Simulation summary

With HSE03, we obtain for the (11-20) surface of HgZnSeTe (P3m1) (10.8 Å film) a calculated direct gap Eg,dir of 1.417 eV.
When the (110) surface of GaP (F-43m) is measured, the electron affinity is 3.74 eV ((110) face, photoemission ionisation energy less the band gap). Calculations on the zinc-blende gallium(III) phosphide (110) surface (9.6 Å thick film) with PBE yield a conduction band minimum below the vacuum level of 4.3 eV.
With PBEsol, we obtain for a neutral Mg vacancy in a sheet of MgI2 (36-atom cell) an E_vac − EF of 6.3 eV.
With revPBE, we obtain for the Sn2Si3C4Ge (11-20) surface (P3m1) (6.9 Å thick film) a conduction band minimum below the vacuum level of 4.2 eV.
With PBEsol, we obtain for Ge3Sn2SiN8 (C2) an average high-frequency dielectric constant of 6.227.
With PBEsol, we obtain for the (11-20) surface of PdTeSe (P3m1) (9.7 Å film) an E_vac − EF of 4.6 eV.
With MACE-MPA-0 (machine-learned potential), we obtain for the NiAs-type chromium(II) telluride (10-10) surface (14.0 Å thick film) a γ_surf of 0.5 J/m².
Calculations on Ta substituting for Ti (Ta_Ti) (site 2 of 3) in TiSiC2 (P3m1) (1/9 substitution) with PBEsol (remark: doubtful: it includes the strain energy of another functional's geometry) yield a substitution energy E_sub of 0.7 eV.
When YB2 (P6/mmm) is measured, a = 3.304, c = 3.846 Å (AlB2 type) and the density is 5.05 g/cm³ (AlB2 type, calculated from lattice parameters). Calculations on AlB2-type yttrium diboride with r2SCAN yield a lattice parameter a of 3.300 Å, a lattice parameter c of 3.863 Å, a density ρ of 5.037 g/cm^3, a nearest-neighbor distance averaged over all atoms of 2.175 Å and a mean Y–neighbor distance (12 nearest neighbors) of 2.713 Å.
With PBE, we obtain for a neutral Ga vacancy (V_Ga) (site 1 of 2) in Al2Ga4P3Sb3 (P-4m2) (24-atom host supercell, chemical potentials taken from the elemental phases) a ΔEf of 2.3 eV.
With rev-vdW-DF2, we obtain for NbMoSe4 (P-6m2) a lattice parameter a of 3.376 Å and a lattice parameter c of 12.88 Å.
Calculations on Tl6TaNbSe8 (P-43m) with r2SCAN+rVV10 (remark: doubtful: it includes the strain energy of another functional's geometry) yield a ΔE_mix vs. I-43m Tl3NbSe4 and I-43m Tl3TaSe4 of 0.133 meV per atom.
With PBE+D3(BJ), we obtain for a nanosheet of BiScSb2Se3Te3 (Pm) (2-layer) a nearest-neighbor distance averaged over all atoms of 2.815 Å, an out-of-plane distance between the outermost atoms of 17.14 Å and a mean interlayer spacing ⟨d⟩ of 9.907 Å.
When AlSb (F-43m) is measured, the volume is 28.86 Å³/atom (diffraction). Calculations on zinc-blende aluminium antimonide with PET-OMat-S+D3(BJ) (machine-learned potential) yield a V/N of 29 A^3/atom.
With PBEsol, we obtain for the (010) surface of IrAgTe4 (P21/c) (6.6 Å film) a γ_surf of 0.5 J/m².
With PET-MAD-S 1.6 (machine-learned potential), we obtain for GaMg2AgSe4 (Pmn2_1) a heat of formation of -1.0 eV/atom.
With PBEsol, we obtain for a (100) film of Cu3Si (about 7 Å thick, with Au for the outermost Cu) an E_vac − EF of 5.2 eV.
With PBEsol, we obtain for a neutral N vacancy (V_N) (site 5 of 6) in Al2InN3 (Cm) (36-atom supercell) (remark: doubtful) a total magnetic moment per cell of 0.004 μB and a max. atomic spin moment ms of 0.000 μB.
Calculations on a neutral Sb-on-Al antisite in InAl2Sb3 (I-4m2) (30-atom cell, from the pure elements) with LDA (remark: doubtful: it includes the strain energy of another functional's geometry) yield a ΔEf of 1.4 eV.
Calculations on the (100) surface plane of Cu2Sb (dicopper antimonide) (P4/nmm) (4.0 Å thick film) with PBE yield a near-Fermi-level density of states (DOS, window half-width ≈ 0.2 eV) of 0.830 states/eV per atom.
With PBEsol, we obtain for the TiZrN (100) surface (Pmn2_1) (6.3 Å thick film) a near-Fermi-level density of states (DOS, window half-width ≈ 0.2 eV) of 1.007 states/eV per atom.
With PBE+D3, we obtain for the (11-20) surface of LaAgO2 (R-3m) (3.8 Å film) a valence band maximum below the vacuum level of 4.6 eV.
Calculations on As substituting for Se (As_Se) in NaKSe (F-43m) (1/8 substitution) with revPBE+D3(BJ) yield a total magnetic moment per cell of 1 μB and a max. atomic spin moment ms of 0.325 μB.
Experiment gives Ga2O3 (C2/m) an electron affinity of 4 eV. Calculations on the α-gallia (0001) surface (R-3c) (4.5 Å thick film) with HSE06@PBE yield a conduction band minimum below the vacuum level of 3.3 eV.
With r2SCAN+rVV10, we obtain for Cd substituting for Al (Cd_Al) (site 2 of 3) in Al3Ga5Se8 (P3m1) (1/12 substitution) (remark: doubtful: it includes the strain energy of another functional's geometry) a substitution energy E_sub of 1.3 eV.
With PBE, we obtain for Nb2Si3C5 (R3m) a near-Fermi-level density of states (DOS, window half-width ≈ 0.4 eV) of 0.354 states/eV per atom.
Calculations on Bi substituting for Zn (Bi_Zn) in ZnMg2O3 (P-3m1) (1/4 substitution) with r2SCAN+rVV10 yield a calculated widest band gap in the vicinity of the Fermi level of 2.730 eV and a calculated E_gap (HOMO-LUMO) of 0.000 eV.
Calculations on Pb6S5Se (P2/m) with MACE-MPA-0 (machine-learned potential) yield a compression modulus of 49 GPa.
With PBE, we obtain for the Mo2W (11-20) surface (P-3m1) (9.0 Å thick film) a γ_surf of 3.0 J/m².
With LDA, we obtain for AlGaInAs3 (P3m1) (remark: without LO-TO splitting) a highest-frequency Γ mode without LO–TO splitting of 366 cm-1.
Calculations on a neutral Sn vacancy in SnPt2Se6 (P-3m1) (36-atom cell) with rev-vdW-DF2 yield a near-Fermi-level density of states (DOS, window half-width ≈ 0.4 eV) of 0.396 states/eV per atom.
Calculations on a neutral Zr vacancy (V_Zr) in ZrHfSe2Te2 (P2/m) (24-atom supercell) with LDA yield a near-Fermi-level density of states (DOS, window half-width ≈ 0.4 eV) of 0.380 states/eV per atom.